Calculated properties

Within r2SCAN, KNaCuP2O7 in P21/c is found to have a gap slope with pressure of 16.1 meV/GPa, a theoretical gap slope with log volume of -0.60 eV, a theoretical least direct gap slope with log volume of -0.67 eV, a log moment slope with log volume of 0.03 and a hydrostatic bulk modulus of 37.2 GPa.
Within r2SCAN+rVV10, BeTe₂Zn in P3m1, no. 156 is found to have a gap slope with pressure of -26.0 meV/GPa, a theoretical gap slope with log volume of 1.44 eV, a theoretical least direct gap slope with log volume of -2.21 eV and a hydrostatic bulk modulus of 55.5 GPa.
MgMnS₈Sc₄ in R3m, no. 160 was studied in r2SCAN, where its gap slope with pressure equals -41.7 meV/GPa, its theoretical gap slope with log volume equals 3.15 eV, its theoretical least direct gap slope with log volume equals 3.02 eV, its log moment slope with log volume equals 0.05 and its hydrostatic bulk modulus equals 75.5 GPa.
Ga₂S₂Se in Cc, no. 9 was studied in r2SCAN, where its gap slope with pressure equals 41.7 meV/GPa, its theoretical gap slope with log volume equals -1.44 eV, its theoretical least direct gap slope with log volume equals -1.35 eV and its hydrostatic bulk modulus equals 34.7 GPa.
hexagonal tungsten trioxide in P6/mmm, no. 191 was studied in r2SCAN, where its gap slope with pressure equals 7.4 meV/GPa, its theoretical gap slope with log volume equals -1.43 eV, its theoretical least direct gap slope with log volume equals -2.38 eV and its hydrostatic bulk modulus equals 193 GPa. Measurements on WO3 (P21/c) find a bulk modulus of 27 GPa.
Within r2SCAN+rVV10, C₁₀H₁₀N₂O₂S in Cc, no. 9 is found to have a gap slope with pressure of -96.7 meV/GPa, a theoretical gap slope with log volume of 1.05 eV, a theoretical least direct gap slope with log volume of 1.05 eV and a hydrostatic bulk modulus of 10.9 GPa.
Within r2SCAN+U, CoMnO₆Se in C2/c, no. 15 is found to have a gap slope with pressure of 26.4 meV/GPa, a theoretical gap slope with log volume of -4.48 eV, a theoretical least direct gap slope with log volume of -3.16 eV, a log moment slope with log volume of 0.73 and a hydrostatic bulk modulus of 170 GPa.
Within r2SCAN, B₇CsH₂O₁₂ in C2/c, no. 15 is found to have a gap slope with pressure of 97.8 meV/GPa, a theoretical gap slope with log volume of -3.29 eV, a theoretical least direct gap slope with log volume of -3.20 eV and a hydrostatic bulk modulus of 33.6 GPa.
Al2O3 in C2/c was studied in r2SCAN, where its gap slope with pressure equals 47.8 meV/GPa, its theoretical gap slope with log volume equals -10.3 eV and its hydrostatic bulk modulus equals 216 GPa. Measurements on Al2O3 (R-3c) find a bulk modulus of 239 GPa (powder, X-ray diffraction under hydrostatic compression).
Within r2SCAN, F₆OSn₄ in P2₁2₁2₁, no. 19 is found to have a gap slope with pressure of -232 meV/GPa, a theoretical gap slope with log volume of 3.03 eV, a theoretical least direct gap slope with log volume of 2.45 eV and a hydrostatic bulk modulus of 13.1 GPa.
Ca3LaSb3 in P213 was studied in r2SCAN+rVV10, where its gap slope with pressure equals -23.5 meV/GPa, its theoretical gap slope with log volume equals 1.09 eV, its theoretical least direct gap slope with log volume equals 1.44 eV and its hydrostatic bulk modulus equals 46.3 GPa.
Within r2SCAN+U, F₆MnPt in R3̄, no. 148 is found to have a gap slope with pressure of -36.9 meV/GPa, a theoretical gap slope with log volume of 0.95 eV, a theoretical least direct gap slope with log volume of 0.49 eV, a log moment slope with log volume of 0.00 and a hydrostatic bulk modulus of 25.9 GPa.
NaNb6O15F in Amm2 was studied in r2SCAN, where its gap slope with pressure equals 10.1 meV/GPa, its theoretical gap slope with log volume equals -1.62 eV, its theoretical least direct gap slope with log volume equals -2.25 eV and its hydrostatic bulk modulus equals 159 GPa.
Within r2SCAN+U, SrCo(CO3)2 in P-1 is found to have a gap slope with pressure of -2.2 meV/GPa, a theoretical gap slope with log volume of 0.19 eV, a theoretical least direct gap slope with log volume of -0.10 eV, a log moment slope with log volume of 0.01 and a hydrostatic bulk modulus of 88.7 GPa.
HfP₂S₇ in Fddd, no. 70 was studied in r2SCAN+rVV10, where its gap slope with pressure equals -58.4 meV/GPa, its theoretical gap slope with log volume equals 1.06 eV, its theoretical least direct gap slope with log volume equals 3.06 eV and its hydrostatic bulk modulus equals 18.1 GPa.
Within r2SCAN+rVV10, (S8)3(AsI3) in R3m is found to have a gap slope with pressure of -3.3 meV/GPa, a theoretical gap slope with log volume of 0.04 eV, a theoretical least direct gap slope with log volume of 0.47 eV and a hydrostatic bulk modulus of 11.0 GPa.
Within r2SCAN, yttrium selenite in P6₃/m, no. 176 is found to have a gap slope with pressure of 9.2 meV/GPa, a theoretical gap slope with log volume of -0.10 eV, a theoretical least direct gap slope with log volume of -1.26 eV and a hydrostatic bulk modulus of 10.6 GPa.
Within r2SCAN+U, SrMoSbO6 in P-31c is found to have a gap slope with pressure of -1.2 meV/GPa, a theoretical gap slope with log volume of 0.10 eV, a theoretical least direct gap slope with log volume of 0.06 eV, a log moment slope with log volume of 0.13 and a hydrostatic bulk modulus of 83.2 GPa.
AsBaO₆Ta in P312, no. 149 was studied in r2SCAN, where its gap slope with pressure equals 9.9 meV/GPa, its theoretical gap slope with log volume equals -0.96 eV, its theoretical least direct gap slope with log volume equals -0.96 eV and its hydrostatic bulk modulus equals 97.2 GPa.
CoF₆KRb₂ in C2/m, no. 12 was studied in r2SCAN+U, where its gap slope with pressure equals 3.5 meV/GPa, its theoretical gap slope with log volume equals -0.15 eV, its theoretical least direct gap slope with log volume equals -0.15 eV, its log moment slope with log volume equals 0.01 and its hydrostatic bulk modulus equals 42.2 GPa.
Within r2SCAN+rVV10, Cl₁₀MgO₆P₄ in P1̄, no. 2 is found to have a gap slope with pressure of 15.3 meV/GPa, a theoretical gap slope with log volume of -0.15 eV, a theoretical least direct gap slope with log volume of -0.15 eV and a hydrostatic bulk modulus of 9.6 GPa.
Bi2CuO3(SO4) in C2/c was studied in r2SCAN, where its gap slope with pressure equals 14.2 meV/GPa, its theoretical gap slope with log volume equals -0.83 eV, its log moment slope with log volume equals 0.06 and its hydrostatic bulk modulus equals 58.5 GPa.
Within r2SCAN, elpasolite-type AlF₆H₈N₂Na is found to have a gap slope with pressure of 144 meV/GPa, a theoretical gap slope with log volume of -6.63 eV, a theoretical least direct gap slope with log volume of -6.63 eV and a hydrostatic bulk modulus of 46.0 GPa.
C₃H₅N₂NaO₄S in P2₁/c, no. 14 was studied in r2SCAN+rVV10, where its gap slope with pressure equals -18.1 meV/GPa, its theoretical gap slope with log volume equals 0.42 eV, its theoretical least direct gap slope with log volume equals 0.63 eV and its hydrostatic bulk modulus equals 23.0 GPa.
Within r2SCAN+U, GaInMnO₄ in Imma, no. 74 is found to have a gap slope with pressure of 11.5 meV/GPa, a theoretical gap slope with log volume of -2.03 eV, a theoretical least direct gap slope with log volume of -2.03 eV, a log moment slope with log volume of 0.09 and a hydrostatic bulk modulus of 175 GPa.
In₂S₃SeZn in P1, no. 1 was studied in r2SCAN+rVV10, where its gap slope with pressure equals 24.2 meV/GPa, its theoretical gap slope with log volume equals -0.99 eV, its theoretical least direct gap slope with log volume equals -0.99 eV and its hydrostatic bulk modulus equals 40.8 GPa.
Within r2SCAN, rubidium metaarsenite in Pbcm, no. 57 is found to have a gap slope with pressure of -50.9 meV/GPa, a theoretical gap slope with log volume of 0.93 eV, a theoretical least direct gap slope with log volume of 0.83 eV and a hydrostatic bulk modulus of 18.2 GPa.
AgB₂F₈In in P3̄, no. 147 was studied in r2SCAN, where its gap slope with pressure equals -137 meV/GPa, its theoretical gap slope with log volume equals 1.63 eV, its theoretical least direct gap slope with log volume equals 1.47 eV and its hydrostatic bulk modulus equals 11.8 GPa.
Within r2SCAN+rVV10, AlScTe₃ in Ama2, no. 40 is found to have a gap slope with pressure of -63.2 meV/GPa, a theoretical gap slope with log volume of 1.06 eV, a theoretical least direct gap slope with log volume of 1.04 eV and a hydrostatic bulk modulus of 16.7 GPa.
Within r2SCAN+rVV10, BaCeS₃ in Pnma, no. 62 is found to have a gap slope with pressure of 34.1 meV/GPa, a theoretical gap slope with log volume of -2.03 eV, a theoretical least direct gap slope with log volume of -2.06 eV and a hydrostatic bulk modulus of 59.5 GPa.
Within r2SCAN, FLaSe₂ in P1̄, no. 2 is found to have a gap slope with pressure of -78.7 meV/GPa, a theoretical gap slope with log volume of 3.48 eV, a theoretical least direct gap slope with log volume of 2.93 eV and a hydrostatic bulk modulus of 44.2 GPa.
Within r2SCAN+rVV10, C4H6N2O7SSr in P-1 is found to have a gap slope with pressure of 8.9 meV/GPa, a theoretical gap slope with log volume of -0.25 eV, a theoretical least direct gap slope with log volume of -0.33 eV and a hydrostatic bulk modulus of 27.8 GPa.